Simulation summary

crystal  symmetry  case  theory  remark  result  lab value
ZrMnAl  Amm2  -  r2SCAN  the magnetic order is undecided  magnetic moment per atom 0.38 μB per atom  -
CrPtSbO6  P4_2nm  (100) surface plane  r2SCAN+U  -  γ_surf 1.70 J/m2  -
Ag2B2TeSe3  C2  -  derived from DFT (r2SCAN)  -  band gap of the r2SCAN starting point for G0W0 1.74 eV  -
CoNb2P6O21  P2_1/c  -  PET-OMat corrected by r2SCAN+U, by heating in classical dynamics  -  Ts (first symmetry-changing transition of the MD-averaged structure, DFT-corrected ML potential) 262 K  -
Rh2SrH7  Cmmm  -  r2SCAN  -  volume 8.8 Å3/atom  -
Sn4AuCs3  Pmmn  (120) surface plane  r2SCAN  may be polar  γ_surf 0.25 J/m2  -
Fe6LiGe6  P6/mmm  double counting: fixed, bands: pbesol, kelvin: 600  PBEsol+DMFT at 600 K with a fixed double counting  -  percentage of magnetic-ion-derived states at the poorer edge of the DMFT gap Eg, reported as 0 if Eg is zero or set by a wide band 0.00 %; average long-lived magnetic moment of the Fe atoms from DMFT 1.24 Bohr magnetons  -
Cs5AsS4F2  Amm2  -  diffusion Monte Carlo on cohesion (with LDA's fixed nodes)  -  cohesive energy E_coh from diffusion quantum Monte Carlo 3.29 eV per atom  -
SrCuZn(PO4)2  P-1  -  r2SCAN+U+rVV10  -  calculated density 4.52 g/cm^3; E_hull (compound itself excluded from the hull) -2 meV per atom  -
BaSI  C2/m  -  r2SCAN+rVV10  -  ΔEf -1.87 eV per atom  -
MgCdTe2  P-4m2  -  HSE06  -  computed minimum direct energy gap 2.31 eV  -
GeAsSe  C2/m  -  diffusion Monte Carlo on cohesion (with LDA's fixed nodes)  -  cohesive energy E_coh from diffusion quantum Monte Carlo 3.22 eV per atom  -
BaBF5  Pmn2_1  -  HSE06  -  computed minimum direct energy gap 10.05 eV  -
SmNiGa4  Cmcm  -  PBEsol  -  ΔEf -0.59 eV per atom  -
ordered Rb0.5Li0.5Cl  Cmcm  -  r2SCAN  -  calculated density 2.53 g/cm^3; E_hull (compound itself excluded from the hull) -4 meV per atom; cohesive energy 3.39 eV per atom  -
Mn2Fe3CrP6O24  P1  -  HSE06  -  magnetic moment per atom 0.06 μB per atom  -
Al10MgO16  R3m  (10-14) surface plane  r2SCAN  may be polar  γ_surf 1.87 J/m2  -
ε-dititanium nitride  P4_2/mnm  (211) surface plane  r2SCAN  -  γ_surf 2.66 J/m2  -
ZrSnTe4  P2/m  (101) surface  r2SCAN  -  γ_surf 0.01 J/m2  -
CdGaAlTe4  I-4  -  HSE06  -  computed band-gap energy 2.07 eV  -
Hf3SiC  Cmcm  -  r2SCAN  -  calculated density 11.65 g/cm^3; E_hull (compound itself excluded from the hull) 40 meV per atom; cohesive energy 7.14 eV per atom; density of states at the Fermi level 0.47 per eV per atom  -
Sr3As4  Fdd2  -  r2SCAN+rVV10  -  calculated density 4.72 g/cm^3; E_hull (compound itself excluded from the hull) -11 meV per atom; cohesive energy 3.75 eV per atom  -
BaPuO3 (barium plutonate)  Pnma  -  r2SCAN  -  ΔEf -3.34 eV per atom  formation enthalpy -1661 kJ/mol, or -3.443 eV per atom (a second-law value, by Knudsen-cell mass spectrometry)
LiAlTe2 (lithium aluminum telluride)  I-42d  -  r2SCAN+rVV10  -  volume 29.6 Å3/atom  -
NiW3B3  Cmcm  (010) surface plane, no spin  r2SCAN  -  γ_surf 3.54 J/m2  -
Al2Hg3Se6  R3  -  r2SCAN  -  magnetic moment per atom 0.00 μB per atom  -
ZrVO4  P2/c  -  r2SCAN+U  -  maximum on-site magnetic moment 0.77 Bohr magnetons; net magnetization 0.00 T; ferromagnetic stabilization energy relative to the lowest competing magnetic order -1 meV per magnetic atom  -
TlTi2C  P6_3/mmc  -  r2SCAN  -  magnetic moment per atom 0.00 μB per atom  -
Ag5La4Ba  P4/mmm  -  r2SCAN  -  ΔEf -0.25 eV per atom  -
HgBaS2  Pmc2_1  -  r2SCAN  -  volume 28.4 Å3/atom  volume 27.86 Å³/atom (296 K, diffraction)
TaNb3Ni2  Fmm2  (110) surface, no spin  r2SCAN  -  WF 4.17 eV  -
BiAcSe  I4/mmm  -  r2SCAN+rVV10  -  magnetic moment per atom 0.00 μB per atom  -